Computed values

Crystal & Space group & Functional & ΔHf [eV atom⁻¹] & experiment \\
\hline
coloradoite (HgTe) & - & vdW-DF3-opt2 & -0.08 & formation enthalpy -7.6 kcal/mol (298 K) \\
β-GeS2 & - & BEEF-vdW & -0.34 & formation enthalpy -125 kJ/mol (at 298 K, by fluorine bomb calorimetry) \\
A15 V3Ir & - & PBE+D3 & -0.50 & - \\
tetragonal CoGa3 & No. 136 & r2SCAN meta-GGA & -0.18 & formation enthalpy -117.6 kJ/mol (powder, 298 K, direct synthesis calorimetry) \\
AlB2-type CrB2 & - & AM05 & -0.40 & formation enthalpy -130 kJ/mol (298 K) \\
monoclinic Rb2Zn3(SeO3)4 & No. 14 & optB86b-vdW & -1.30 & - \\
PrB6 & Pm-3m & rVV10 & -0.48 & - \\
orthorhombic CsGeB3O7 & No. 33 & LAK & -2.39 & - \\
B2 PdAl & - & BEEF-vdW & -0.83 & PdAl (phase not stated): formation enthalpy -185 kJ/mol \\
tetragonal NaBH4 & No. 137 & HSE06+D3 & -0.38 & NaBH4 (Fm-3m): formation enthalpy -191 kJ/mol \\
ErPdBi & F-43m & SCAN & -1.09 & - \\
hexagonal Ti5Ge3 & No. 193 & BEEF-vdW & -0.66 & formation enthalpy -558 kJ/mol (give or take 0.052, by the third law with an estimated entropy, at 298 K, by Knudsen effusion mass spectrometry) \\
calcite-type FeBO3 & R-3c & HSEsol & -2.18 & - \\
δ-CsPbI3 & - & r²SCANh & -1.23 & formation enthalpy -538.9 kJ/mol (solution calorimetry in DMSO) \\
orthorhombic Ta2NiS5 & No. 63 & LAK & -1.05 & - \\
Cr2GeC MAX phase & - & vdW-DF-cx & -0.16 & - \\
tetragonal CsInCl3 & No. 87 & revPBE & -1.45 & - \\
orthoferrosilite (FeSiO3) & - & PBE0 & -2.40 & formation enthalpy -1194.4 kJ/mol (ferrosilite, 298.15 K) \\
tetragonal Nb5Ge3 & No. 140 & revPBE+D3 & -0.59 & - \\
xenotime-type ScPO4 & - & B3LYP & -3.13 & - \\
cubic Cu12Sb4S13 & No. 217 & optB86b-vdW & -0.26 & formation enthalpy -929.8 kJ/mol (powder, 298 K, EMF with a Cu+ solid electrolyte) \\
LiAlO2 & P41212 & DFT-LDA & -3.02 & formation enthalpy -1190 kJ/mol (298 K, Kubaschewski's thermochemical tables) \\
NaCl-type YbP & - & r²SCAN+D3 & -1.48 & - \\
CeRu4P12 & Im-3 & vdW-DF3-opt2 & -0.72 & - \\